First-principles data

MACE-MPA-0+D3(BJ) (machine-learned potential) predicts that In2GaAlO6 in No. 8 has a cell volume per atom of 12 Å^3/atom. SevenNet-0 (machine-learned potential) predicts that MgCd7O8 in No. 156 has a cell volume per atom of 16 Å^3/atom. r²SCAN gives GeSi2C2Sn in No. 156 (+0.8% uniaxial strain along [11-20]) a cell volume per atom of 16 Å^3/atom. PET-OMat-S (machine-learned potential) predicts that tungsten mononitride in No. 186 (+2.4% biaxial strain in the (10-10) plane) has a cell volume per atom of 12 Å^3/atom. In the lab, unstrained WN (P-6m2) shows a volume of 10.23 Å³/atom (diffraction). PBE+D3(BJ) predicts that gamma-gallium(II) selenide (+2% biaxial strain in the (0001) plane) has a cell volume per atom of 25 Å^3/atom. As measured, unstrained GaSe (P63/mmc) has a volume of 24.24 Å³/atom (diffraction). SevenNet-l3i5 (machine-learned potential) predicts that Pd3GaBiS2 in No. 166 (-3% biaxial strain in the (10-10) plane) has a cell volume per atom of 19 Å^3/atom. r²SCAN predicts that NbZr4N5 in Immm has a cell volume per atom of 12 Å^3/atom. GGA-PBE gives cubic calcium titanium oxide in No. 221 a cell volume per atom of 12 Å^3/atom. Measurements on CaTiO3 (Pnma) find a volume of 11.18 Å³/atom (diffraction). PBE+D3(BJ) predicts that AlBNP in No. 187 (+1% uniaxial strain along [11-20]) has a cell volume per atom of 14 Å^3/atom. GGA-PBEsol gives MnFe4Pt5 in No. 10 (remark: not the ground state) a cell volume per atom of 14 Å^3/atom. rSCAN predicts that Al2PAs in R3m has a cell volume per atom of 22 Å^3/atom. MACE-MPA-0 (machine-learned potential) gives In2AlN3 in No. 164 (-2.4% uniaxial strain along [11-20]) a cell volume per atom of 11 Å^3/atom. PET-MAD-S 1.6 (machine-learned potential) gives ZrTaSi2 in No. 166 a cell volume per atom of 18 Å^3/atom. r²SCAN+SOC gives NbWAl6 in No. 123 (at 4 GPa) a cell volume per atom of 15 Å^3/atom. GGA-PBEsol predicts that YP in Fm-3m has a cell volume per atom of 22 Å^3/atom. Experiment gives it a volume of 22.69 Å³/atom (diffraction). GGA-PBE gives wurtzite gallium(III) nitride in No. 186 a cell volume per atom of 12 Å^3/atom. In the lab, GaN (P63mc) shows a volume of 11.52 Å³/atom (diffraction). MACE-MPA-0 (machine-learned potential) predicts that TiW in No. 65 (-2% biaxial strain in the (001) plane) has a cell volume per atom of 16 Å^3/atom. PET-OMat-S+D3(BJ) (machine-learned potential) predicts that In2Ga3P4As in No. 44 (+0.8% biaxial strain in the (010) plane) has a cell volume per atom of 23 Å^3/atom. GGA-PBEsol predicts that RuAs in Pnma (-2% uniaxial strain along [001]) has a cell volume per atom of 15 Å^3/atom. GGA-PBEsol gives ZnCdIn4Se8 in C2 (+0.5% uniaxial strain along [001]) a cell volume per atom of 27 Å^3/atom. MACE-MPA-0+D3(BJ) (machine-learned potential) gives β-trisilicon tetranitride (started as P63) a cell volume per atom of 10 Å^3/atom. In the lab, it shows a volume of 10.40 Å³/atom (295 K, diffraction). r²SCAN gives Nb2CSi in Pmmn (at 4 GPa) a cell volume per atom of 14 Å^3/atom. r²SCAN+rVV10 predicts that Pb2BiTaO6 in No. 25 has a cell volume per atom of 17 Å^3/atom. GGA-PBEsol gives Sn2Ge3Si3 in No. 8 (-1% uniaxial strain along [100]) a cell volume per atom of 24 Å^3/atom. vdW-DF2 predicts that Ti4ZnSiC2 in No. 187 has a cell volume per atom of 14 Å^3/atom. GGA-PBE gives Sn4S7Se in No. 160 (-1% uniaxial strain along [0001]) a cell volume per atom of 25 Å^3/atom. GGA-PBE predicts that Cd2MgSe3 in No. 156 (+4.5% uniaxial strain along [1-100]) has a cell volume per atom of 29 Å^3/atom. GGA-PBEsol gives Ba2CoMoO6 in No. 225 (-1% biaxial strain in the (001) plane) a cell volume per atom of 13 Å^3/atom. Experiment gives unstrained Ba2CoMoO6 (Fm-3m) a volume of 13.22 Å³/atom (diffraction). PET-OMat-S (machine-learned potential) gives Sn3Si4C5Ge2 in No. 8 (at 4.5 GPa) a cell volume per atom of 15 Å^3/atom. GGA-PBEsol gives Tl2WCl6 in Fm-3m a cell volume per atom of 25 Å^3/atom. PBE+D3(BJ) predicts that WMoSSe3 in No. 156 (+1.5% biaxial strain in the (0001) plane) has a cell volume per atom of 20 Å^3/atom. r²SCAN predicts that Al3AsSb2 in No. 44 has a cell volume per atom of 27 Å^3/atom.